Calculated properties

[r²SCAN] K2H2P2O6·2H2O in P2_1/c: volume = 11.7 Å³ per atom [experiment: volume 11.71 Å³/atom (100 K, diffraction)]
[r²SCAN] MnB2 in Pmmn: shear modulus = 215 GPa, Young's modulus = 500 GPa, Poisson ratio = 0.16, density = 5.43 g/cm³, hydrostatic bulk modulus = 244 GPa, universal anisotropy index = 0.51 [experiment: MnB2 (P6/mmm): density 5.344 g/cm³ (X-ray), bulk modulus 169.9 GPa (powder, X-ray diffraction in a diamond anvil cell)]